EuIrAl4Si2 (P4/mmm): theory against experiment

Lattice constant c: calculated: DFT-PBEsol 8.179 Å | expt.: 8.269 Å (295 K, diffraction)
Volume: calculated: DFT-r2SCAN 18.07 Å³/atom; DFT-PBE 18.28 Å³/atom | expt.: 18.18 Å³/atom (295 K, diffraction)
Net moment: calculated: DFT-PBE 0 μB/atom; DFT-r2SCAN 0 μB/atom | expt.: 0.875 μB (saturation moment per atom, tetragonal ordered KCu4S3-type, single crystal, 2 K, isothermal magnetization)